First-principles data

Gd<sub>2</sub>C [R-3m]
functional: r2SCAN+rVV10
magnetic moment: 5.18 μB/atom
experiment: saturation moment per atom 5.2 μB (anti-CdCl2-type layered rhombohedral, single crystal, 2 K, vibrating sample magnetometry)

PtLi<sub>2</sub>O<sub>3</sub> [C2/m]
functional: DFT (PBE)
D<sub>calc</sub>: 7.40 g/cm^3
decomposition energy ΔE<sub>d</sub> (compound minus competing phases): -131 meV atom⁻¹
cohesion energy: 4.36 eV per atom

ordered Cs<sub>3</sub>Sb<sub>0.5</sub>As<sub>0.5</sub> [R-3m]
functional: HSE06 hybrid DFT
calculated bandgap energy: 1.45 eV

Zn<sub>4</sub>NaSb<sub>3</sub> [P6<sub>3</sub>/mmc]
functional: r2SCAN meta-GGA
formation energy per atom: -0.19 eV per atom

OsTc<sub>2</sub>C [P-3m1]
functional: r2SCAN meta-GGA
calculated bandgap energy: 0.00 eV

PdNa<sub>2</sub>Sb<sub>2</sub> [Cmcm]
functional: HSEsol
atomic volume: 26.2 A^3/atom

AlBiY<sub>2</sub>O<sub>6</sub> [Cmc2<sub>1</sub>]
functional: r2SCAN meta-GGA
D<sub>calc</sub>: 6.16 g/cm^3
cohesion energy: 6.17 eV per atom

IrFeSbO<sub>6</sub> [P-42<sub>1</sub>m]
functional: r2SCAN meta-GGA
D<sub>calc</sub>: 7.86 g/cm^3
cohesion energy: 4.83 eV per atom

Fe<sub>4</sub>Sc<sub>3</sub>Ge<sub>4</sub> [Immm]
functional: r2SCAN meta-GGA
atomic volume: 15.9 A^3/atom

SnY<sub>3</sub> [I-4]
functional: r2SCAN meta-GGA
atomic volume: 30.8 A^3/atom

Ni<sub>3</sub>Li<sub>2</sub>H<sub>4</sub> [I4/mmm]
functional: r2SCAN meta-GGA
magnetic moment: 0.00 μB/atom

GdNa<sub>3</sub>Cl<sub>6</sub> [R-3]
functional: DFT (PBE)
largest local moment: 6.89 μB
J<sub>s</sub>: 0.29 T
energy of the lowest non-ferromagnetic order relative to the ferromagnetic state: 0.0 meV per magnetic atom

1T'''-MoS2 [P31m]
functional: r2SCAN meta-GGA
optical dielectric constant: 18.30
experiment: MoS2 (P63/mmc): electronic permittivity 6.2 (single crystal, along c, oscillator fit to polarized infrared reflectance)

Mn<sub>2</sub>SiO<sub>4</sub> [Cmcm]
functional: r2SCAN meta-GGA
largest local moment: 3.98 μB
J<sub>s</sub>: 0.00 T
energy of the lowest non-ferromagnetic order relative to the ferromagnetic state: -72.4 meV per magnetic atom
experiment: Mn2SiO4 (tephroite, Pnma): ordered moment 4.33 μB (single crystal, for Mn, 20 K, M2 site, antiferromagnetic component, in applied magnetic field, polarized neutron diffraction)

AgK<sub>5</sub>P<sub>2</sub> [R-3m]
functional: DD-RSH-CAM with spin-orbit coupling
calculated bandgap energy: 2.14 eV

ZrNa<sub>2</sub>Cl<sub>6</sub> [P-31m]
functional: HSE06+D3
magnetic moment: 0.00 μB/atom

RhAsSe [Pca21]
functional: r2SCAN meta-GGA
magnetic moment: 0.00 μB/atom

MnCa<sub>2</sub>SrN<sub>3</sub> [P2<sub>1</sub>/m]
functional: r2SCAN meta-GGA
magnetic moment: 0.29 μB/atom

LuS<sub>2</sub> [P2<sub>1</sub>/c]
functional: r2SCAN meta-GGA
magnetic moment: 0.00 μB/atom

WTeSe [Cm]
functional: HSE06 hybrid DFT
calculated bandgap energy: 1.46 eV

KAu2Sb [P4/nmm]
functional: r2SCAN+rVV10
formation energy per atom: -0.31 eV per atom

Li3Al3Te2O12 [R3]
functional: HSE06 hybrid DFT
calculated smallest valence-to-conduction band separation at the same k-point: 4.26 eV

Lu3O4I [P4/mmm]
functional: HSE06 hybrid DFT
magnetic moment: 0.00 μB/atom

Pt<sub>3</sub>Mn<sub>2</sub>TiSb<sub>3</sub> [Cc]
functional: r2SCAN meta-GGA
D<sub>calc</sub>: 10.18 g/cm^3
decomposition energy ΔE<sub>d</sub> (compound minus competing phases): -2 meV atom⁻¹
cohesion energy: 4.70 eV per atom
density of states at the Fermi level: 0.22 per eV per atom

V3O7 [P21/m]
functional: r2SCAN+U
formation energy per atom: -2.30 eV per atom
experiment: V3O7 (C2/c): formation enthalpy -2327.9 kJ/mol (298 K)

Fe2VO5F [Cc]
functional: r2SCAN+U
D<sub>calc</sub>: 4.63 g/cm^3
decomposition energy ΔE<sub>d</sub> (compound minus competing phases): 56 meV atom⁻¹

Li5Ag5Cu2Se6 [C2]
functional: r2SCAN meta-GGA
D<sub>calc</sub>: 5.69 g/cm^3
cohesion energy: 3.15 eV per atom

NbCs<sub>2</sub>OBr<sub>5</sub> [P4/nmm]
functional: r2SCAN meta-GGA
D<sub>calc</sub>: 4.10 g/cm^3
decomposition energy ΔE<sub>d</sub> (compound minus competing phases): -9 meV atom⁻¹
cohesion energy: 3.73 eV per atom

CoRb<sub>3</sub>O<sub>3</sub>Br [P6<sub>3</sub>/m]
functional: r2SCAN+U
D<sub>calc</sub>: 3.90 g/cm^3
decomposition energy ΔE<sub>d</sub> (compound minus competing phases): 37 meV atom⁻¹

AlGaO<sub>3</sub> [R-3]
functional: AFQMC on the volume (with the RPA's size correction and r2SCAN's curve)
V<sub>0</sub> (AFQMC): 9.11 A^3/atom
bulk modulus from auxiliary-field quantum Monte Carlo: 242 GPa

Rb2LiCoBr6 [P-3m1]
functional: r2SCAN+rVV10
atomic volume: 28.0 A^3/atom

Bi<sub>2</sub>PtK<sub>2</sub> [P2<sub>1</sub>/c]
functional: r2SCAN+rVV10
D<sub>calc</sub>: 7.65 g/cm^3
decomposition energy ΔE<sub>d</sub> (compound minus competing phases): -2 meV atom⁻¹
cohesion energy: 3.04 eV per atom